{"compound": "GdMnIn4", "space_group": "Cmcm", "method": "PBE+U", "unit-cell edge length a [Å]": 4.575, "unit cell dimension b [Å]": 17.09, "c-axis lattice parameter [Å]": 7.332}
{"compound": "vanadium ditelluride (VTe2)", "system": "free-standing 2D crystal", "method": "PBEsol", "unit-cell edge length a [Å]": 3.501, "average nearest-neighbor distance [Å]": 2.667, "vertical distance between the top and bottom atoms [Å]": 3.481, "shortest center-to-vertex distance in the Te coordination polyhedron [Å]": 2.667, "maximum first-shell Te–neighbour separation r_max [Å]": 2.667}
{"compound": "InSbSe4", "space_group": "Cmmm", "method": "PBEsol", "unit-cell edge length a [Å]": 8.876, "unit cell dimension b [Å]": 9.158, "c-axis lattice parameter [Å]": 4.059, "density [g/cc]": 5.561, "average nearest-neighbor distance [Å]": 2.682}
{"compound": "NiCu", "space_group": "C2/m", "method": "LDA", "unit-cell edge length a [Å]": 8.115, "unit cell dimension b [Å]": 2.454, "c-axis lattice parameter [Å]": 4.260, "density [g/cc]": 9.719, "average nearest-neighbor distance [Å]": 2.417, "interaxial angle β in the conventional cell [°]": 100.0}
{"compound": "brookite titanium dioxide", "method": "PBEsol", "unit-cell edge length a [Å]": 5.128, "unit cell dimension b [Å]": 9.173, "c-axis lattice parameter [Å]": 5.443, "density [g/cc]": 4.144, "average nearest-neighbor distance [Å]": 1.879, "minimum distance from Ti to any other atom [Å]": 1.861, "experimental value": "a = 5.138 Å (single crystal, 298 K, single-crystal X-ray diffraction, on the paper's own axes), density 4.14 g/cm³ (brookite)"}
{"compound": "cubic palladium diselenide", "system": "+0.8% (111) biaxial strain", "method": "PBE", "unit-cell edge length a [Å]": 6.283, "density [g/cc]": 7.081, "average nearest-neighbor distance [Å]": 2.500, "shortest center-to-vertex distance in the Pd coordination polyhedron [Å]": 2.621, "maximum first-shell Pd–neighbour separation r_max [Å]": 2.644, "lattice strain perpendicular to the (111) planes [%]": -0.911, "experimental value": "unstrained PdSe2 (distorted pyrite-type orthorhombic, Pbca): density 6.77 g/cm³"}
{"compound": "MnSnN2", "space_group": "C2/m", "method": "PBE", "unit-cell edge length a [Å]": 5.543, "unit cell dimension b [Å]": 3.234, "c-axis lattice parameter [Å]": 5.614, "density [g/cc]": 7.033, "average nearest-neighbor distance [Å]": 2.257, "interaxial angle β in the conventional cell [°]": 108.9}
{"compound": "Ag5Cl2PS4", "space_group": "Amm2", "method": "PBE", "unit-cell edge length a [Å]": 7.448, "unit cell dimension b [Å]": 11.23, "c-axis lattice parameter [Å]": 6.353, "density [g/cc]": 4.807, "average nearest-neighbor distance [Å]": 2.352, "shortest center-to-vertex distance in the Cl coordination polyhedron [Å]": 2.615, "experimental value": "a = 7.409, b = 11.143, c = 6.258 Å (diffraction, on the paper's own axes)"}
{"compound": "MoSe4Te4W3", "space_group": "Pmm2", "method": "PBE+D3(BJ)", "unit-cell edge length a [Å]": 3.394, "unit cell dimension b [Å]": 13.40, "c-axis lattice parameter [Å]": 5.864, "density [g/cc]": 9.178, "average nearest-neighbor distance [Å]": 2.596, "shortest center-to-vertex distance in the Mo coordination polyhedron [Å]": 2.547}
{"compound": "β-tin monoselenide", "space_group": "Cmcm", "system": "-3% [100] uniaxial strain", "method": "rev-vdW-DF2", "unit-cell edge length a [Å]": 4.137, "unit cell dimension b [Å]": 11.78, "c-axis lattice parameter [Å]": 4.348, "density [g/cc]": 6.200, "average nearest-neighbor distance [Å]": 2.749, "shortest center-to-vertex distance in the Se coordination polyhedron [Å]": 2.749, "experimental value": "unstrained SnSe (orthorhombic, Pnma): density 6.18 g/cm³"}
{"compound": "Hf3N4Zr3", "space_group": "Cm", "system": "+1% [001] uniaxial strain", "method": "PBEsol", "unit-cell edge length a [Å]": 15.59, "unit cell dimension b [Å]": 3.204, "c-axis lattice parameter [Å]": 5.617, "density [g/cc]": 10.31, "average nearest-neighbor distance [Å]": 2.256, "shortest center-to-vertex distance in the Zr coordination polyhedron [Å]": 2.273}
{"compound": "Pb3Zr2TiO9", "space_group": "Amm2", "system": "-1.5% biaxial strain in the (100) plane", "method": "r2SCAN", "unit-cell edge length a [Å]": 4.108, "unit cell dimension b [Å]": 17.16, "c-axis lattice parameter [Å]": 5.832, "density [g/cc]": 8.046, "average nearest-neighbor distance [Å]": 2.062, "shortest center-to-vertex distance in the Pb coordination polyhedron [Å]": 2.377}
{"compound": "AsLi6NbO8", "space_group": "P2", "system": "+1% [010] uniaxial strain", "method": "PBEsol", "unit-cell edge length a [Å]": 4.988, "unit cell dimension b [Å]": 5.996, "c-axis lattice parameter [Å]": 5.060, "density [g/cc]": 3.913, "average nearest-neighbor distance [Å]": 1.932, "shortest center-to-vertex distance in the Li coordination polyhedron [Å]": 1.977}
{"compound": "Fe2MnNi3", "space_group": "P2/m", "system": "-1.5% (001) biaxial strain", "method": "PBEsol", "unit-cell edge length a [Å]": 4.253, "unit cell dimension b [Å]": 2.425, "c-axis lattice parameter [Å]": 6.112, "density [g/cc]": 9.028, "average nearest-neighbor distance [Å]": 2.425, "shortest center-to-vertex distance in the Mn coordination polyhedron [Å]": 2.425}
{"compound": "CeP12Ru4", "space_group": "Im-3", "method": "LDA", "unit-cell edge length a [Å]": 7.969, "density [g/cc]": 6.011, "average nearest-neighbor distance [Å]": 2.354, "shortest center-to-vertex distance in the Ru coordination polyhedron [Å]": 2.319, "maximum first-shell Ru–neighbour separation r_max [Å]": 2.319, "experimental value": "a = 8.038 Å (filled skutterudite)"}
{"compound": "NiO3Zn2", "space_group": "P-3m1", "method": "PBE", "unit-cell edge length a [Å]": 3.039, "c-axis lattice parameter [Å]": 7.406, "density [g/cc]": 6.655, "average nearest-neighbor distance [Å]": 2.140, "shortest center-to-vertex distance in the Zn coordination polyhedron [Å]": 2.154, "maximum first-shell Zn–neighbour separation r_max [Å]": 2.159}
{"compound": "AlIn2N3", "space_group": "Cmc2_1", "method": "PBE", "unit-cell edge length a [Å]": 3.402, "unit cell dimension b [Å]": 17.90, "c-axis lattice parameter [Å]": 5.514, "density [g/cc]": 5.907, "average nearest-neighbor distance [Å]": 2.038, "shortest center-to-vertex distance in the In coordination polyhedron [Å]": 2.141}
{"compound": "cadmium tin phosphide (CdSnP2)", "space_group": "P3m1", "system": "pressurized to 3 GPa", "method": "PBE", "unit-cell edge length a [Å]": 4.145, "c-axis lattice parameter [Å]": 6.790, "density [g/cc]": 4.816, "average nearest-neighbor distance [Å]": 2.499, "mean distance d_avg of the 4 nearest atoms from the P site [Å]": 2.546, "experimental value": "CdSnP2 (chalcopyrite, I-42d) at ambient pressure: density 4.86 g/cm³ (from lattice constants)"}
{"compound": "Cl2CsRb", "space_group": "P-3m1", "method": "PBEsol", "unit-cell edge length a [Å]": 4.624, "c-axis lattice parameter [Å]": 8.180, "density [g/cc]": 3.172, "average nearest-neighbor distance [Å]": 3.331, "shortest center-to-vertex distance in the Rb coordination polyhedron [Å]": 3.298, "maximum first-shell Rb–neighbour separation r_max [Å]": 3.298}
{"compound": "NaAs", "space_group": "P212121", "method": "PBEsol", "unit-cell edge length a [Å]": 5.912, "unit cell dimension b [Å]": 6.177, "c-axis lattice parameter [Å]": 10.46, "density [g/cc]": 3.406, "average nearest-neighbor distance [Å]": 2.703, "minimum distance from Na to any other atom [Å]": 2.927}
{"compound": "O6Pb2SnTi", "space_group": "Pmm2", "method": "PBEsol", "unit-cell edge length a [Å]": 3.998, "unit cell dimension b [Å]": 7.935, "c-axis lattice parameter [Å]": 4.145, "density [g/cc]": 8.548, "average nearest-neighbor distance [Å]": 2.048}
{"compound": "Fe6Ge2Si3Sn", "space_group": "P3m1", "system": "+3.6% [0001] uniaxial strain", "method": "PBEsol", "unit-cell edge length a [Å]": 4.949, "c-axis lattice parameter [Å]": 7.828, "density [g/cc]": 6.834, "average nearest-neighbor distance [Å]": 2.416, "shortest center-to-vertex distance in the Fe coordination polyhedron [Å]": 2.391, "maximum first-shell Fe–neighbour separation r_max [Å]": 2.491}
{"compound": "AlGaIn2O6", "space_group": "R3", "system": "pressurized to 6 GPa", "method": "PBEsol", "unit-cell edge length a [Å]": 5.170, "c-axis lattice parameter [Å]": 13.36, "density [g/cc]": 6.804, "average nearest-neighbor distance [Å]": 1.940, "shortest center-to-vertex distance in the Al coordination polyhedron [Å]": 1.875, "maximum first-shell Al–neighbour separation r_max [Å]": 1.963}
{"compound": "Co9NbTa2", "space_group": "P4/mmm", "system": "-1.5% [110] uniaxial strain", "method": "PBE", "unit-cell edge length a [Å]": 3.613, "c-axis lattice parameter [Å]": 10.99, "density [g/cc]": 11.41, "average nearest-neighbor distance [Å]": 2.534, "shortest center-to-vertex distance in the Nb coordination polyhedron [Å]": 2.534, "maximum first-shell Nb–neighbour separation r_max [Å]": 2.575}